- tetragonal BaScSb (barium scandium antimonide) (P4/nmm): SOGGA calculated band gap 0.0 eV
- trigonal Ti2Hf2CN3 (P-3m1): GGA-PBEsol density of states within about 0.2 eV of the Fermi level 0.298 states/eV per atom, shear modulus (Hill average) 149.3 GPa, Young's modulus (Hill average) 377.6 GPa, elastic constant C11 518.4 GPa, elastic constant C12 160.4 GPa, elastic constant C13 108.3 GPa
- monoclinic SnHgAg2SSe3 (Cm): GGA-PBEsol shear modulus (Hill average) 13.85 GPa, Young's modulus (Hill average) 38.28 GPa, Poisson's ratio (Hill average) 0.382, longitudinal speed of sound in a polycrystal 3.387 km/s, transverse speed of sound in a polycrystal 1.481 km/s, elastic Debye temperature 167.2 K
- Al2CO (I-42d): mTASK mean electron mass 0.35 electron masses
- trigonal tribarium diphosphide (P-3m1): GGA-PBEsol (remark: without LO-TO splitting) top optical phonon 197 cm⁻¹
- orthorhombic HfTi3Ge2 (hafnium titanium germanide) (Fmm2): r²SCAN calculated band gap 0.0 eV
- tetragonal platinous sulfide (P4_2/m), +1.5% equibiaxial strain in (001): GGA-PBEsol volume 17 Å³ per atom [measured: unstrained PtS (P42/mmc): volume = 18.36 Å³/atom (diffraction)]
- monoclinic ScInAl2N4 (scandium indium aluminum nitride) (Cm): optB88-vdW calculated band gap 2.2 eV
- rhombohedral Al4P3As (R3m): GGA-PBEsol (remark: without LO-TO splitting) top optical phonon 454 cm⁻¹
- zinc-blende gallium mononitride (F-43m), -1% equibiaxial strain in (110): RS-DDH calculated smallest direct gap 3.138 eV [measured: unstrained GaN (zincblende, F-43m): band gap = 3.23 eV (direct, modulated photoreflectance)]
- hexagonal InVSe2 (indium vanadium selenide) (P-6m2): r²SCAN lattice constant a 3.337 Å, lattice constant c 9.030 Å, density 6.172 g/cm³, mean distance to the nearest neighbour 2.595 Å, shortest distance from Se to its first shell of neighbours 2.469 Å, longest distance from Se to its first shell of neighbours 2.469 Å
- orthorhombic In2Al2P3Bi (Amm2): PET-OMat-S (machine-learned potential) energy of formation -0.2 eV per atom
- rhombohedral HgZn2S3 (mercury zinc sulfide) (R3m): GGA-PBEsol elastic Debye temperature 256.6 K
- orthorhombic Al3GaN3P (Amm2), -0.5% [010] uniaxial strain: mBEEF energy relative to the unstrained cell 0.261 meV/atom, uniaxial stress, positive in tension -1.214 GPa
- tetragonal La-Mg-Ga-Al compound LaMgGa2Al (I-4m2): LDA energy of formation -0.5 eV per atom
- In2Ga4P3Sb3 (P3m1): LDA calculated band gap 0.0 eV
- rhombohedral Y6WO12 (yttrium tungsten oxide) (R-3): BLYP (remark: doubtful: it includes the strain energy of another functional's geometry) energy of formation -3.5 eV per atom [measured: formation enthalpy = -6694 kJ/mol]
- coesite (SiO2) (C2/c), +1% biaxial strain in the (010) plane, other dimensions held: HSE06+BSE binding energy of the lowest direct exciton 1.007 eV, refractive index at 589 nm with excitons 1.642 [measured: unstrained SiO2 (coesite, C2/c): refractive index = 1.595 (at 589 nm, mean index, natural mineral); unstrained SiO2 (α-quartz, P3121): exciton binding energy = 0.6 eV (single crystal, approximate, absorption edge minus first exciton peak)]
- monoclinic CdRbClBr2 (P2_1/m), +1.5% equibiaxial strain in (001): LDA energy relative to the unstrained cell 1.335 meV/atom, mean in-plane stress, positive in tension 0.463 GPa
- NaAlSe2 (C2/c): MS2 (remark: doubtful: it includes the strain energy of another functional's geometry) energy of formation -1.1 eV per atom
- monoclinic Cd2Rh2Ge (cadmium rhodium germanide) (C2/m): r²SCAN calculated band gap 0.0 eV
- orthorhombic Zr-Ta-Zn compound ZrTa3Zn2 (Fmm2): PET-OMat-S (machine-learned potential) volume 18 Å³ per atom
- Cu6GaGe (P-6m2): r²SCAN resistivity from phonons at 300 K (in the basal plane) 7.489 μΩ cm, resistivity from phonons at 300 K (along c) 5.818 μΩ cm, electron-phonon coupling constant λ 0.315, electrons' mean free path at 300 K 13.18 nm
- MoVSi (P4/nmm): r²SCAN density 7.025 g/cm³, mean distance to the nearest neighbour 2.500 Å, lattice constant a 3.475 Å, lattice constant c 6.851 Å, mean distance from the Mo site to its 5 nearest neighbours 2.543 Å
- rhombohedral NaLaTe2 (sodium lanthanum telluride) (R-3m): HSE calculated band gap 2.1 eV
- cubic BaFeO3 (barium iron oxide) (Pm-3m), (001) biaxial strain, ε∥ = -2.25%, ε⊥ = 0: r²SCAN lowest optical phonon at the zone centre (negative if imaginary) 142.8 cm⁻¹
- tetragonal Ta-Ir compound Ta8Ir (I4/mmm), in the unit cell of V8Ir: GGA-PBEsol calculated band gap 0.0 eV
- tetragonal bismuth orthotantalate (I4_1/amd), in the unit cell of BiVO4: r²SCAN calculated band gap 3.1 eV [measured: unstrained BiTaO4 (phase not stated): band gap = 2.7 eV]
- SiP (R-3m): optPBE-vdW volume 21 Å³ per atom [measured: SiP (Cmc21): volume = 20.64 Å³/atom (293 K, diffraction)]
- triclinic BiIr4Sb3P4 (P1): GGA-PBEsol (remark: doubtful) hole mass (harmonic mean over directions) 0.424 m_e
- rock-salt CaO (Fm-3m), -2% biaxial strain in the (111) plane: GGA-PBEsol (remark: without LO-TO splitting) top optical phonon 299 cm⁻¹ [measured: unstrained CaO (Fm-3m): highest zone-centre phonon = 311 cm⁻¹]
- rhombohedral Hf-W-Ga compound Hf2WGa3 (R-3m), in the unit cell of Hf2WAl3: r²SCAN mean distance to the nearest neighbour 2.778 Å, mean distance from the Ga site to its 6 nearest neighbours 2.639 Å